[DFT (PBEsol)] orthorhombic LaScO3(100) slab [Pnma, No. 62], t_film = 5.8 Å: theoretical band gap = 3.35 eV; vs experiment: bulk LaScO3 (Pnma): band gap 6.0 eV (onset of optical conductivity)
[DFT (PBE)] PtNiGeSi [P21/m], (010) surface, 3.6 Å film: workfunction = 4.52 eV
[DFT-LDA] GeSiN2O [Cc, No. 9], neutral antisite silicon on the germanium sublattice (SiGe), 30-atom supercell: theoretical largest Eg near the Fermi energy = 3.975 eV, theoretical E_LUMO − E_HOMO = 3.975 eV
[DFT (PBE)] Sr2CuO3 (strontium copper oxide) [Immm, No. 71], (010) surface, t_film = 6.0 Å: workfunction = 3.48 eV
[PBE+D3(BJ)] ordered Sn0.25Ge0.75 [R3m, No. 160], neutral antisite tin on the germanium sublattice (SnGe) (next to 3 Ge and 1 Sn), 28-atom supercell: average DOS within approximately ±0.4 eV of the Fermi level = 0.070 states/eV per atom
[DFT (PBEsol)] ordered Ba0.5Sr0.5Zr0.5Ti0.5O3 [F-43m, No. 216], neutral oxygen vacancy (VO), 30-atom supercell (remark: doubtful: the moment doesn't fit the electron count, so bands are partly filled on this k-mesh): total magnetic moment per cell = 0.886 μB, maximum local spin moment = 0.099 μB
[DFT (PBEsol)] SrPd3Pt2 intermetallic [Cmmm, No. 65]: average distance between Pd and its 6 nearest neighbours = 2.681 Å
[DFT (PBEsol)] IrCo3Si4 (iridium cobalt silicide) [R3, No. 146], iron substituting for iridium (FeIr), site fraction 1/4 (remark: doubtful): total magnetic moment per cell = 0.257 μB, maximum local spin moment = 0.069 μB
[HSE06@PBE] InTe, sheet: theoretical band gap = 2.34 eV
[DFT (PBE)] ordered Al0.5Ga0.5P [P-4m2, No. 115], neutral antisite aluminum on the gallium sublattice (AlGa) (site 1 of 2), relative to the pure elements, supercell of 24 atoms: defect formation energy = -0.40 eV
[DFT (PBE)] ZrPtSi2 (zirconium platinum silicide) [Pmc21, No. 26], neutral silicon vacancy (VSi) (next to 2 Pt, 4 Si and 4 Zr), 32-atom supercell: average DOS within approximately ±0.4 eV of the Fermi level = 0.512 states/eV per atom
[PET-OMAD-S (machine-learned potential)] ordered YSc0.5Ga0.5N2 [R3m, No. 160]: average volume per atom = 12.2 Å³/atom